Calculated properties

crystal; space group; system; theory; remark; result; measured
L11 PdAg; -; -; MACE-MPA-0 (machine-learned potential); -; enthalpy of formation -0.05 eV per atom; -
MgCdSn2O6; R3; -0.75% biaxial strain in the (10-10) plane; SevenNet-0 (machine-learned potential); -; "E_strained − E_unstrained 0.878 meV/atom; average in-plane normal stress (+ tensile, − compressive) -1.509 GPa"; -
BiSbTe3; R3m; -0.75% biaxial strain in the (0001) plane; PBE+D3(BJ); -; εzz (z normal to the (0001) plane) 0.825 %; -
cubic Li₂AgTl; Fm3̄m, No. 225; -; DFT (PBE); -; enthalpy of formation -0.23 eV per atom; -
6H-SiC; P6₃mc, No. 186; initial space group P63mc, form 2; DFT (PBEsol); -; V/N 10.3 Å^3/atom; volume = 10.36 Å³/atom (6-layer polytype, diffraction)
AuCr2GaO4; C2/m; -; DFT (PBEsol); not the ground state; "N(E) within ~0.2 eV of EF 0.247 states/eV per atom; spin polarization around the Fermi energy 15.60 %; largest on-site spin moment 2.263 Bohr magnetons"; -
CsPbIBr2; P4/mmm; -; hybrid DFT (HSE06); -; computed Eg (direct) 1.987 eV; -
orthorhombic Nb₂CN; Imma, No. 74; -; PW91; doubtful: it includes the strain energy of another functional's geometry; relative energy vs. P4/nmm ordering -15.80 meV/atom; -
osbornite (TiN); -; -; RPBE; -; V/N 9.8 Å^3/atom; volume = 9.49 Å³/atom (diffraction)
hexagonal HfO₂; P6₂22, No. 180; -; DFT (r2SCAN); -; enthalpy of formation -3.51 eV per atom; HfO2 (phase not stated): formation enthalpy = -1113.7 kJ/mol, or -3.8476 eV/atom
ZnSiO3; C2/m; -1.6% biaxial strain in the (010) plane; vdW-DF2; -; V/N 10.1 Å^3/atom; unstrained ZnSiO3 (C2/c): volume = 11.05 Å³/atom (diffraction)
monoclinic CsAlSiO₄; C2, No. 5; -; DFT (PBEsol); -; relative energy vs. Pna21 ordering 15.15 meV/atom; -
monoclinic HfTiVN₃; C2, No. 5; -; LDA (VWN); -; "N(E) within ~0.4 eV of EF 0.571 states/eV per atom; largest on-site spin moment 0.000 Bohr magnetons"; -
tetragonal C₃Si; P4̄m2, No. 115; -; DFT (r2SCAN); -; V/N 8.0 Å^3/atom; -
AlInO3; R3c; -; LAK; -; electron effective mass 0.32 m0; -
HfGeSn3S5Se5; P3m1; -; PET-OMat-S+D3(BJ) (machine-learned potential); without LO-TO splitting; ω_max(Γ) 342 cm^-1; -
wurtzite ZnSe; P63mc; +2% biaxial strain in the (0001) plane, other dimensions held; optB88-vdW; -; "E_strained − E_unstrained 8.300 meV/atom; average in-plane normal stress (+ tensile, − compressive) 2.539 GPa"; -
monoclinic KSbS₂; C2/c, No. 15; strained +3.38% in shear between [001] and [010]; BLYP; -; computed electronic band gap 1.61 eV; unstrained KSbS2 (C2/c): band gap = 1.67 eV (polycrystal, 300 K, database entry flagged as not calculated)
GeSi5N8; Pm; +2% biaxial strain in the (001) plane, other dimensions held; DFT (r2SCAN); doubtful; E_strained − E_unstrained 15.04 meV/atom; -
Ga2AlSb3; Imm2; -; HSE06@PBE; -; computed Eg (direct) 0.801 eV; -
tetragonal KCuVN₂; P4̄m2, No. 115; -; PET-OMat-S (machine-learned potential); -; enthalpy of formation -0.29 eV per atom; -
trigonal Ge₂BiGaSe₅; P3m1, No. 156; -; r2SCAN+rVV10; -; "ρ_calc 6.219 g/cm^3; avg. NN distance rNN 2.657 Å; lattice parameter a 3.873 Å; cell parameter along the c axis 16.83 Å; average Se-site bond length (first coordination sphere) 2.802 Å"; -
TaCrMoC3; P3m1; -1% biaxial strain in the (0001) plane; MACE-MPA-0 (machine-learned potential); -; "E_strained − E_unstrained 3.528 meV/atom; average in-plane normal stress (+ tensile, − compressive) -5.722 GPa"; -
triclinic V₄Mn₂Ni₃O₁₈; P1̄, No. 2; -; PBE+U; -; magnetization M 0.37 Bohr magnetons per atom; -